Simulation summary

DFT (r2SCAN) predicts that CaZn2N2 (P2/m) (remark: doubtful: the average over energy may be far from the value at the Fermi level itself, and can even change the other way) has a near-Fermi-level density of states (DOS, window half-width ≈ 0.2 eV) of 0.098 states/eV per atom.

DFT (PBE) gives anti-Ruddlesden-Popper Sr4Sb2O (I4/mmm) a mh* (harmonic average over directions) of 0.268 m_0.

DFT (PBEsol) gives Ce3HfO8 (P4/mmm) a formation enthalpy of -3.53 eV atom⁻¹.

MACE-MPA-0 (machine-learned potential) gives AuCu2 (Fm-3m) a V/N of 17.5 Å³ per atom.

DFT (LDA) predicts that Pd2HgFeO4 (C2/m) has a formation enthalpy of -0.80 eV atom⁻¹.

PBEsol+D3 predicts that ordered Zn0.5Cd0.5Sn2O3 (Cm) (+1.5% biaxial strain in the (010) plane) has a computed smallest direct gap of 1.361 eV.

RPBE gives ordered PbZr0.5Ti0.5O3 (P4mm) a computed smallest direct gap of 2.830 eV.

rigid-ion Morse (force field) predicts that ordered Ba0.5Sr0.5TiO3 (Pm) (at 6 GPa) (remark: doubtful) has a V/N of 12.0 Å³ per atom.

DFT (PBEsol) gives RbAsF6 (R-3) (remark: doubtful) a mh* (harmonic average over directions) of 8.793 m_0.

SevenNet-l3i5 (machine-learned potential) gives a 2D sheet of Ge2NI a min. optical phonon freq. at Γ (imag. as negative) of -106.0 cm^-1.

SevenNet-0 (machine-learned potential) predicts that Cu2O (Pn-3m) has a single-crystal elastic constant C11 of 107.9 GPa, a single-crystal elastic constant C12 of 105.8 GPa and a single-crystal elastic constant C44 of -8.14 GPa. Measurements on Cu2O (Pn-3m) find a C11 of 121 GPa (cuprite, simple cubic, quoted earlier experiment), a C12 of 105 GPa (cuprite, simple cubic, quoted earlier experiment) and a C44 of 12.1 GPa (pulse-echo).

DFT (PBE) predicts that Ba2PtCdC6 (Fm-3m) (remark: doubtful: it includes the strain energy of another functional's geometry) has a formation enthalpy of 1.98 eV atom⁻¹.